| compound | space group | system | functional | remark | result | measured |
|---|---|---|---|---|---|---|
| BaCu₂In (112̄0) surface | R3̄m | 9.0-Å-thick slab | DFT (LDA) | - | density of states within about 0.2 eV of the Fermi level 0.688 states/eV per atom | - |
| Al2Ge2O7 | C2/c | - | SCAN | doubtful: it includes the strain energy of another functional's geometry | formation energy -2.54 eV per atom | - |
| CaMnF₅ | C2/c | Sn-for-Mn substitution, 1 in every 4 substituted | DFT (r2SCAN) | not the ground state | net spin moment of the cell 13 μB; largest spin moment on one atom 3.832 μB | - |
| hafnium(IV) sulfide (HfS₂) | R3̄m | 2D sheet, number of layers: 3 | HSE06+D3 | - | calculated band gap 1.94 eV | bulk HfS2 (P-3m1): band gap = 1.96 eV |
| HfTi₂N₃ | P4/nmm | S-for-N substitution (next to 6 Ti), 1 in every 24 substituted | OFR2 | doubtful: it includes the strain energy of another functional's geometry | substitution energy 2.33 eV | - |
| Mo₃Cu | Pm3̄n | - | EAM (force field) | - | shear modulus (Hill average) 95.81 GPa; Young's modulus (Hill average) 247.5 GPa; elastic constant C11 381.4 GPa; elastic constant C12 106.3 GPa; elastic constant C44 74.96 GPa; highest zone-centre vibration of the computed cell 349.8 cm⁻¹ | - |
| Ta2NbGa2 | P4/mbm | (100) surface, 10.3 Å film | BEEF-vdW | doubtful: it includes the strain energy of another functional's geometry | surface energy 2.64 J/m² | - |
| KLiS | - | thin (100)-oriented layer, approximately 13 Å thick | SCAN+rVV10 | - | electron affinity 1.27 eV | - |
| MgCd₂Te₃ | P2₁ | neutral vacant Te site (site 3 of 3), vs. pure elements, 24 atoms/cell | LAK | doubtful: it includes the strain energy of another functional's geometry | formation energy 2.86 eV | - |
| Y6MoSb2 | P-62m | (10-10) surface, 14.0 Å film | DFT (PBEsol) | - | work function 3.02 eV | - |
| α-PbO2-type tin(IV) oxide | - | Ru-for-Sn substitution, 1 in every 8 substituted | DFT (PBEsol) | doubtful | calculated widest gap near the Fermi level 0.861 eV | SnO2 (Pbcn): band gap = 3.74 eV (film, optical transmission) |
| SrPtZn | - | thin (101̄0)-oriented layer, approximately 12 Å thick, indexed in the ordered unit cell, with La on the outermost Sr sites | MS-B86bl | - | work function 2.31 eV | - |
| D022 VPt₃ | - | Pd-for-Pt substitution (site 1 of 2), 1 in every 24 substituted | r2SCAN+rVV10 | - | substitution energy 0.12 eV | - |
| NaIBr₂ (112̄0) surface | P6₃/mmc | 6.9-Å-thick slab | r2SCAN+D3(BJ) | - | ionization potential 6.05 eV | - |
| L12 NbRu3 | Pm-3m | W substituting for Nb, 1 in 8 | DFT (PBEsol) | - | substitution energy 0.35 eV | - |
| SrIrNiZn | - | thin (112̄0)-oriented layer, approx. thickness 8 Å, Ru instead of the outermost Ir | vdW-DF2 | - | work function 3.41 eV | - |
| RbLiSnF₆ | P312 | - | hybrid DFT (HSE06) | - | lattice constant a 5.407 Å; lattice constant c 6.142 Å | - |
| cobaltite (cobalt arsenide sulfide) | - | (010) facet, 16.5-Å-thick slab | mTASK | - | ionization potential 4.98 eV | - |
| Ba₂Pt₃PdZn₄ | P4̄m2 | neutral vacant Zn site (site 2 of 3), 30-atom simulation cell | HSEsol | - | density of states within about 0.4 eV of the Fermi level 0.248 states/eV per atom | - |
| Ag₃PSe₄ | Pmn2₁ | Si-for-Se substitution (site 1 of 3), x_Si = 12.5% | DFT (r2SCAN) | doubtful | net spin moment of the cell 0.373 μB; largest spin moment on one atom 0.105 μB | - |
| ScAsS | P4/nmm | - | DFT (r2SCAN) | - | lattice constant a 3.666 Å; lattice constant c 8.080 Å | - |
| In₄Sb₄SeS₃ | Cm | - | OFR2 | - | mean electron effective mass 0.38 electron masses | - |
| InAl₃PAs₃ (112̄0) surface | P3m1 | 6.1-Å-thick slab | hybrid DFT (HSE06) | - | mean distance to the nearest neighbour 2.427 Å; distance between the film's outermost nuclei 4.810 Å; shortest distance between two atoms 2.316 Å | - |
| SbSeCl | R-3m | sheet, 2 layers | DFT (LDA) | - | mean electron effective mass 0.17 electron masses | - |
| In2Ga2NSb3 | C2 | C substituting for N, 1 in 4 | hybrid DFT (HSE06) | - | calculated gap between filled and empty levels 0.000 eV | - |
| ordered Zr₀.₅Ti₁.₅C | P3̄m1 | neutral vacant Ti site, 36-atom simulation cell | DFT (PBEsol) | - | density of states within about 0.4 eV of the Fermi level 0.854 states/eV per atom | - |
| NbMoSn2S8 | Pmm2 | Sb substituting for Sn (site 2 of 2), 1 in 4 | hybrid DFT (HSE06) | - | density of states within about 0.4 eV of the Fermi level 0.234 states/eV per atom | - |
| cesium hexachloroselenate(IV) (Cs₂SeCl₆) | Fm3̄m | (110) facet, 14.5-Å-thick slab | HSE12s | - | ionization potential 7.26 eV | - |
| In₅AlAs₆ | P3m1 | - | HSE06+D3(BJ) | - | calculated widest gap near the Fermi level 0.665 eV; calculated gap between filled and empty levels 0.665 eV | - |
| ZrGaSe (100) surface | P4/nmm | 7.3-Å-thick slab | DFT (PBEsol) | - | calculated band gap 0.00 eV | - |
| CoPd₂Ni (112̄0) surface | R3m | 6.6-Å-thick slab | DFT (r2SCAN) | - | surface energy 1.77 J/m² | - |
| Mg₃La₃Pd₂In | P6̄2m | - | SevenNet-l3i5 (machine-learned potential) | - | elastic constant C44 15.82 GPa; Poisson's ratio (Hill average) 0.391; longitudinal speed of sound in a polycrystal 3.481 km/s; transverse speed of sound in a polycrystal 1.473 km/s; elastic Debye temperature 168.2 K | - |